Calculated properties

compound & space group & system & functional & remark & result & lab value \\
\hline
ZnTiF6 & Fm-3m, cubic & - & DFT-r2SCAN & - & a 7.756 angstrom; calculated density 3.235 g/cc; avg. NN distance rNN 1.886 angstrom & - \\
MgSe & Cmc21, orthorhombic & - & DFT-r2SCAN & - & a 4.216 angstrom; cell length b 7.302 angstrom; lattice constant c 6.805 angstrom; calculated density 3.274 g/cc; avg. NN distance rNN 2.570 angstrom; average distance from Mg to its 4 nearest neighbors 2.572 angstrom & MgSe (rock salt, Fm-3m): density 4.21 g/cm³ \\
CdZn4S2Te3 & R3m & -0.8% biaxial strain in the (10-10) plane & DFT-HSE06 & - & a 4.228 angstrom; lattice constant c 51.09 angstrom; calculated density 5.209 g/cc; avg. NN distance rNN 2.483 angstrom; minimum distance from S to its nearest neighbors 2.329 angstrom; maximum first-shell bond length around sulfur 2.564 angstrom & - \\
SnSi2 & P3m1, trigonal & +3.6% biaxial strain in the (0001) plane & DFT-r2SCAN & - & a 4.264 angstrom; lattice constant c 9.965 angstrom; calculated density 3.702 g/cc; avg. NN distance rNN 2.511 angstrom; minimum distance from Sn to its nearest neighbors 2.603 angstrom; maximum first-shell bond length around tin 2.615 angstrom & - \\
MoSbBi & I4/mmm & +1% biaxial strain in the (001) plane & r2SCAN+D3(BJ) & - & a 3.263 angstrom; lattice constant c 28.47 angstrom; calculated density 9.351 g/cc; avg. NN distance rNN 2.870 angstrom; minimum distance from Mo to its nearest neighbors 2.661 angstrom; maximum first-shell bond length around molybdenum 3.263 angstrom & - \\
ICl3 & P-1, triclinic & at 6 GPa & HSE06+D3 & - & a 5.051 angstrom; cell length b 5.309 angstrom; lattice constant c 7.846 angstrom; calculated density 4.039 g/cc; avg. NN distance rNN 2.395 angstrom; minimum distance from I to its nearest neighbors 2.308 angstrom & ICl3 (P-1): a = 5.48 Å (X-ray diffraction, on the paper's own axes); ICl3 (P-1) at ambient pressure: density 3117 kg/m³ (288 K) \\
LaBr2 & R3m, rhombohedral & +2.4% biaxial strain in the (0001) plane & r2SCAN+D3(BJ) & - & a 4.208 angstrom; lattice constant c 20.41 angstrom; calculated density 4.754 g/cc; avg. NN distance rNN 3.061 angstrom; minimum distance from Br to its nearest neighbors 3.061 angstrom; maximum first-shell bond length around bromine 3.062 angstrom & - \\
LaIrAs & I41md, tetragonal & - & DFT-r2SCAN & - & a 4.220 angstrom; lattice constant c 14.93 angstrom; calculated density 10.15 g/cc; avg. NN distance rNN 2.710 angstrom; minimum distance from As to its nearest neighbors 2.459 angstrom; maximum first-shell bond length around arsenic 2.468 angstrom & - \\
Ti2Co2NiAl & P2/m, monoclinic & - & DFT-r2SCAN & - & a 4.123 angstrom; cell length b 2.870 angstrom; lattice constant c 6.700 angstrom; calculated density 6.585 g/cc; avg. NN distance rNN 2.511 angstrom; average distance from Ti to its 8 nearest neighbors 2.519 angstrom & - \\
InSb-I & - & +1.5% biaxial strain in the (111) plane & DFT-r2SCAN & - & a 6.603 angstrom; calculated density 5.460 g/cc; avg. NN distance rNN 2.843 angstrom; minimum distance from Sb to its nearest neighbors 2.843 angstrom; maximum first-shell bond length around antimony 2.865 angstrom; strain component in the direction normal to (111) -0.863 % & unstrained InSb (F-43m): density 5.76 g/cm³ (solid at its melting point); unstrained InSb (zincblende, F-43m): a = 6.478 Å \\
NiCu4 & I4/m, tetragonal & -2.4% biaxial strain in the (001) plane & DFT-r2SCAN & - & a 5.469 angstrom; lattice constant c 3.675 angstrom; calculated density 9.451 g/cc; avg. NN distance rNN 2.441 angstrom; minimum distance from Cu to its nearest neighbors 2.440 angstrom; maximum first-shell bond length around copper 2.530 angstrom & - \\
CaAuAs & P63mc, hexagonal & - & DFT-PBEsol & - & a 4.387 angstrom; lattice constant c 7.818 angstrom; calculated density 7.953 g/cc; avg. NN distance rNN 2.736 angstrom; minimum Au–neighbor distance d_min 2.542 angstrom & - \\
LiH & R3m, rhombohedral & -3% biaxial strain in the (0001) plane & DFT-r2SCAN & - & a 2.704 angstrom; lattice constant c 14.54 angstrom; calculated density 0.860 g/cc; avg. NN distance rNN 1.957 angstrom; minimum distance from Li to its nearest neighbors 1.948 angstrom; maximum first-shell bond length around lithium 2.025 angstrom & unstrained LiH (cubic, Fm-3m): density 0.78 g/cm³ (298 K) \\
InGa2P2As & I-4m2, tetragonal & at 6 GPa & DFT-r2SCAN & - & a 3.913 angstrom; lattice constant c 16.71 angstrom; calculated density 5.077 g/cc; avg. NN distance rNN 2.368 angstrom; minimum distance from In to its nearest neighbors 2.479 angstrom; maximum first-shell bond length around indium 2.479 angstrom & - \\
SnPtS3Se & Cm, monoclinic & +2% uniaxial strain along [001] & r2SCAN+D3(BJ) & - & a 13.05 angstrom; cell length b 3.623 angstrom; lattice constant c 6.412 angstrom; calculated density 6.076 g/cc; avg. NN distance rNN 2.454 angstrom; minimum distance from Sn to its nearest neighbors 2.560 angstrom & - \\
ilmenite NiTiO3 & - & - & DFT-HSE06 & not the ground state & a 5.023 angstrom; lattice constant c 13.79 angstrom; calculated density 5.113 g/cc; avg. NN distance rNN 1.896 angstrom; minimum distance from Ni to its nearest neighbors 2.051 angstrom; maximum first-shell bond length around nickel 2.104 angstrom & a = 5.031, c = 13.788 Å (ilmenite, 298 K), density 5.08 g/cm³ \\
Ga2Te5 & C2/m & - & r2SCAN+D3(BJ) & - & a 13.37 angstrom; cell length b 4.176 angstrom; lattice constant c 9.951 angstrom; calculated density 5.753 g/cc; avg. NN distance rNN 2.663 angstrom; β (conventional cell) 126.1 degrees & Ga2Te5 (tetragonal, I4/m): density 5.85 g/cm³ (single crystal, directly measured density) \\
Cs2Ac2SeS3 & Pm, monoclinic & +1.6% uniaxial strain along [100] & DFT-r2SCAN & - & a 7.947 angstrom; cell length b 4.497 angstrom; lattice constant c 8.568 angstrom; calculated density 5.094 g/cc; avg. NN distance rNN 3.182 angstrom; minimum distance from Ac to its nearest neighbors 3.015 angstrom & - \\
H4SnN2F2 & C2/m, monoclinic & - & r2SCAN+D3(BJ) & - & a 10.68 angstrom; cell length b 3.267 angstrom; lattice constant c 4.991 angstrom; calculated density 3.764 g/cc; avg. NN distance rNN 1.314 angstrom; β (conventional cell) 106.9 degrees & a = 10.702, c = 5.05 Å (powder diffraction, on the paper's own axes) \\
NbGaF6 & P312, trigonal & +1.6% biaxial strain in the (0001) plane & DFT-PBEsol & doubtful & a 5.707 angstrom; lattice constant c 5.368 angstrom & - \\
YAlO3 & R-3c, rhombohedral & +1.2% biaxial strain in the (0001) plane & DFT-HSE06 & - & a 5.316 angstrom; lattice constant c 12.55 angstrom; calculated density 5.317 g/cc; avg. NN distance rNN 1.971 angstrom; minimum distance from Al to its nearest neighbors 1.902 angstrom; maximum first-shell bond length around aluminum 1.902 angstrom & unstrained YAlO3 (perovskite, Pnma): density 5.35 g/cm³ (from unit-cell volume) \\
TaTiNi2Ge4 & P4mm, tetragonal & at 10 GPa & DFT-r2SCAN & - & a 3.602 angstrom; lattice constant c 8.503 angstrom; calculated density 9.586 g/cc; avg. NN distance rNN 2.471 angstrom; avg. NN distance at the Ta site (12 neighbors) 2.761 angstrom & - \\
La6Sb3Se2S & C2/m, monoclinic & +1.5% uniaxial strain along [010] & DFT-r2SCAN & - & a 14.11 angstrom; cell length b 6.424 angstrom; lattice constant c 8.923 angstrom; calculated density 6.007 g/cc; avg. NN distance rNN 3.129 angstrom; minimum distance from La to its nearest neighbors 3.086 angstrom & - \\
CsSbO2 & C2/c, monoclinic & - & DFT-HSE06 & - & a 8.177 angstrom; cell length b 10.35 angstrom; lattice constant c 5.568 angstrom; calculated density 4.798 g/cc; avg. NN distance rNN 2.218 angstrom; β (conventional cell) 122.6 degrees & a = 8.102, b = 9.772, c = 5.576 Å (single crystal, 293 K, single-crystal X-ray diffraction, on the paper's own axes) \\
orthorhombic ZnSiN2 & - & +0.5% biaxial strain in the (001) plane & DFT-r2SCAN & - & a 5.261 angstrom; cell length b 6.285 angstrom; lattice constant c 5.010 angstrom; calculated density 4.871 g/cc; avg. NN distance rNN 1.817 angstrom; minimum distance from Zn to its nearest neighbors 2.036 angstrom & ZnSiN2 (Pna21): a = 5.246, b = 6.28, c = 5.022 Å (powder XRD, on the paper's own axes) \\
MnTiF6 & R-3, rhombohedral & - & DFT-r2SCAN & - & a 5.260 angstrom; lattice constant c 13.82 angstrom; calculated density 3.263 g/cc; avg. NN distance rNN 1.902 angstrom & MnTiF6 (VF3 type, R-3c): density 3.09 g/cm³ (powder, X-ray density) \\
CsIrS2 & R-3m, rhombohedral & - & DFT-r2SCAN & - & a 3.769 angstrom; lattice constant c 21.96 angstrom; calculated density 7.178 g/cc; avg. NN distance rNN 2.666 angstrom & - \\
RbLiSnCl6 & P312, trigonal & at 3 GPa & DFT-r2SCAN & - & a 6.380 angstrom; lattice constant c 6.649 angstrom; calculated density 3.003 g/cc; avg. NN distance rNN 2.509 angstrom; minimum distance from Sn to its nearest neighbors 2.433 angstrom; maximum first-shell bond length around tin 2.433 angstrom & - \\
HgZnSSe & P3m1, trigonal & +1% biaxial strain in the (0001) plane & DFT-r2SCAN & - & a 4.083 angstrom; lattice constant c 6.787 angstrom; calculated density 6.388 g/cc; avg. NN distance rNN 2.465 angstrom; minimum distance from Hg to its nearest neighbors 2.527 angstrom; maximum first-shell bond length around mercury 2.633 angstrom & - \\
In2AlBAs4 & Amm2, orthorhombic & +2.25% biaxial strain in the (001) plane & DFT-r2SCAN & - & a 4.080 angstrom; cell length b 8.155 angstrom; lattice constant c 11.31 angstrom; calculated density 5.003 g/cc; avg. NN distance rNN 2.349 angstrom; minimum distance from B to its nearest neighbors 2.160 angstrom & - \\
Mg2CdZnO4 & R-3m, rhombohedral & at 5 GPa & DFT-r2SCAN & - & a 3.039 angstrom; lattice constant c 30.17 angstrom; calculated density 5.995 g/cc; avg. NN distance rNN 2.127 angstrom; minimum distance from Zn to its nearest neighbors 2.141 angstrom; maximum first-shell bond length around zinc 2.141 angstrom & - \\
CaPd2Ag4 & I4/mmm & - & DFT-r2SCAN & - & a 6.916 angstrom; lattice constant c 5.413 angstrom; calculated density 8.779 g/cc; avg. NN distance rNN 2.766 angstrom & - \\